Crystal	Space group	System	Method	Remark	Result	experimental value
KBiO2	R-3m	at a pressure of 5 GPa	PBEsol+D3	-	calculated direct gap Eg,dir 1.619 eV	-
Li2ZnFeF7	Ima2	-	PBE+U	-	total magnetic moment per atom 0.00 Bohr magnetons per atom	-
PtCo2NiB4	Pm	(100)-plane biaxial strain: -1.5%, cell clamped out of plane	r2SCAN	-	density of electronic states g(E) within roughly 0.2 eV on either side of the Fermi level 0.471 states/eV per atom; strain energy 7.716 meV/atom; average in-plane normal stress (+ tensile, − compressive) -9.958 GPa	-
ZrNbMo2Si4	Pmmm	on the lattice of ZrNbTi2Si4	PBEsol	-	density of electronic states g(E) within roughly 0.2 eV on either side of the Fermi level 0.704 states/eV per atom	-
Mn3Fe3Sn2N2	P-4m2	(100) biaxial strain, ε = +1.6%	PBE	-	volume per atom 12.2 A^3/atom	-
Co3GeSi2	Cmmm	(010) biaxial strain, ε = -2%	PET-OMat-S (machine-learned potential)	-	strain energy 5.496 meV/atom; average in-plane normal stress (+ tensile, − compressive) -3.957 GPa	-
ordered Ge0.5Si0.5O2	Ima2	-	PBE	-	calculated direct gap Eg,dir 3.917 eV	-
BaGa5	P6/mmm	-	PBE	-	volume per atom 23.2 A^3/atom	-
CdZn3O4	Cm	-1% uniaxial strain along [100]	PBE	-	electron band mass 0.08 m₀	-
BiSbTe3	R3m	-	r2SCAN+D3(BJ)	doubtful: it includes the strain energy of another functional's geometry	ΔHf 0.03 eV per atom	-
PtNiSi2	Pmc21	+2.4% [010] uniaxial strain	r2SCAN	-	volume per atom 13.6 A^3/atom	-
GaAlBi2	P-4m2	-	LDA	-	bulk modulus B 46 GPa	-
MgZn2O3	P-3m1	-	HSEsol	-	calculated direct gap Eg,dir 3.382 eV	MgZn2O3 (alloy, P63mc): band gap 3.99 eV (film, optical transmission)
Ruddlesden-Popper Sr2SnO4	I4/mmm	-	r2SCAN	-	reciprocal of the direction-averaged inverse hole effective mass 1.385 m₀	-
SbVSe4	P-6m2	(0001) biaxial strain, ε = -2%	LDA	-	density of electronic states g(E) within roughly 0.2 eV on either side of the Fermi level 0.474 states/eV per atom; spin polarization P close to the Fermi level -24.96 %; highest spin magnetic moment among all atomic sites 1.071 μ_B	-
Mn3RhN	Pm-3m	at 6 GPa	LDA	-	density of electronic states g(E) within roughly 0.2 eV on either side of the Fermi level 1.198 states/eV per atom	-
Ir	-	at a pressure of 5 GPa	PBE	-	volume per atom 14.2 A^3/atom	Ir (Fm-3m) at ambient pressure: volume 14.15 Å³/atom (diffraction)
Sn3Se5S	-	freestanding sheet	HSE06@PBE	-	calculated bandgap 1.51 eV	-
PbTaSbO6	F-43m	-	MACE-MPA-0+D3(BJ) (machine-learned potential)	-	volume per atom 13.9 A^3/atom	-
ordered Ta0.5Nb0.5Si	R-3m	-	revTPSS	-	density of electronic states g(E) within roughly 0.2 eV on either side of the Fermi level 0.632 states/eV per atom; Fermi-surface average of vF 4.979 10⁵ m/s	-
W3MoO12	Amm2	+2.4% uniaxial strain along [010]	r2SCAN	-	distance from O to its farthest first-shell neighbor 1.909 angstrom; mean lateral strain ε_lat -0.890 %	-
Cs2Sc2SO3	R-3m	in the unit cell of Cs2Al2SO3	PW91	-	calculated bandgap 3.97 eV	-
SrPbTi2O6	I4mm	+0.75% [100] uniaxial strain	PBE	-	strain energy 0.238 meV/atom; longitudinal stress in uniaxial tension (+) or compression (−) 0.549 GPa	-
RbScPBr	R3m	-	HSE06	-	calculated direct gap Eg,dir 3.076 eV	-